Calculated properties

Q: What does r²SCAN give for the sodium gold carbide NaAuC₂ (P4/mmm)?
A: The bulk elastic modulus is 52 GPa.

Task: estimate the r2SCAN+rVV10 result for the rubidium lead plutonium telluride Rb₂PbPuTe₄ (P2/m).
Answer: 4p-projected electron count per Rb site in the occupied bands 6.0, Rb 4p-band center vs. VBM (occupied states) -11.12 eV, 6s-projected electron count per Pb site in the occupied bands 1.9, Pb 6s-band center vs. VBM (occupied states) -6.99 eV, 6p-projected electron count per Pb site in the occupied bands 1.8 and 6d-projected electron count per Pu site in the occupied bands 2.3

Task: estimate the r2SCAN+rVV10 result for the barium iridium fluoride Ba₈IrF₂ (C2/m).
Answer: elastic stiffness C11 17.8 GPa, elastic stiffness C12 11.9 GPa, elastic stiffness C13 7.4 GPa, elastic stiffness C22 16.6 GPa, elastic stiffness C23 5.2 GPa and elastic stiffness C33 23.7 GPa

Task: estimate the r²SCAN result for the scandium zinc nitride Sc₂ZnN (Cmcm).
Answer: color coordinate L* 72, CIE a* 4, b* value 2 and chroma C* 4

Task: estimate the r2SCAN+rVV10 result for C18H20CuN2O4 (P-1).
Answer: 2p-projected electron count per N site in the occupied bands 3.3, N 2p-band center vs. VBM (occupied states) -6.05 eV, 1s-projected electron count per H site in the occupied bands 0.6, H 1s-band center vs. VBM (occupied states) -5.85 eV, 3d-projected electron count per Cu site in the occupied bands 9.3 and Cu 3d-band center vs. VBM (occupied states) -2.81 eV

Task: estimate the r²SCAN result for intermetallic Pd₁₂In₃Ga (P4/mmm).
Answer: atomic volume 15.7 Å3/atom

Q: What does r²SCAN give for intermetallic Y₅RuAg₂ (Pbam)?
A: The reflection dip wavelength λ_dip is 440 nm and the reflectivity at the dip is 44 %.

Q: What does r²SCAN give for intermetallic La₆Ag₅Zn (Immm)?
A: The ρ × λ (worst axis) is 16.7 ×10⁻¹⁶ Ω m².

In the lab, Ti4Cu3CaO12 (Im-3) shows a bulk modulus of 212 GPa (powder, energy-dispersive X-ray diffraction to 46 GPa at room temperature).
Task: estimate the r²SCAN result for quadruple perovskite Ti₄Cu₃CaO₁₂.
Answer: pressure derivative of the band gap -0.7 meV/GPa, theoretical volumetric deformation potential of the energy gap 0.16 eV, theoretical hydrostatic deformation potential of the lowest direct gap (dE/d ln V) 0.30 eV, logarithmic derivative of the magnetic moment with respect to volume 0.22 and bulk modulus of elasticity 228 GPa

Q: What does r²SCAN give for intermetallic Ba₃Zn₁₀In (Immm)?
A: The ratio of absorption cross-section to particle volume for a small sphere suspended in water at wavelengths of 400 to 700 nm is 16 μm²/μm³ and the ratio of absorption cross-section to particle volume for a small sphere suspended in water at wavelengths of 700 to 1350 nm is 4.0 μm²/μm³.

Task: estimate the r2SCAN+U+rVV10 result for the rubidium vanadium bromide Rb₂VBr₄ (I4/mmm).
Answer: ΔE to next VB (same spin) 0.00 eV

Task: estimate the r2SCAN shifted to the HSE06 gap result for AuSbF₆ (P1̄).
Answer: index of refraction at 589 nm along a principal axis tilted 47° from a 1.56, refractive index for 589 nm light polarised at an angle of 27° to the b-axis 1.57 and refractive index at 29° from [001] at a wavelength of 589 nm 1.62

Q: What does r²SCAN give for intermetallic Mg₆Pt₂Au (Immm)?
A: The ε_1 at 633 nm is -18 and the dielectric loss factor ε″ at 633 nm wavelength is 18.

Task: estimate the r2SCAN+rVV10 result for Rb₂ThS₄H₂ (C2/m).
Answer: Bader partial charge averaged over Rb sites 0.82 e, Bader partial charge averaged over Th sites 2.39 e, Bader partial charge averaged over H sites -0.04 e and Bader partial charge averaged over S sites -0.99 e

Q: What does r2SCAN+rVV10 give for the thallium gallium iodide TlGa₄I₅ (Immm)?
A: The ΔE_hull is 122 meV/atom, the cohesive energy is 2.52 eV atom⁻¹, the theoretical density is 5.17 g/cm3 and the SOC-corrected formation energy is -0.325 eV atom⁻¹.

Q: What does r2SCAN+rVV10 give for AcHI (R-3m)?
A: The ratio of absorption cross-section to particle volume for a small sphere suspended in water at wavelengths of 400 to 700 nm is 22 μm²/μm³ and the ratio of absorption cross-section to particle volume for a small sphere suspended in water at wavelengths of 700 to 1350 nm is 4.4 μm²/μm³.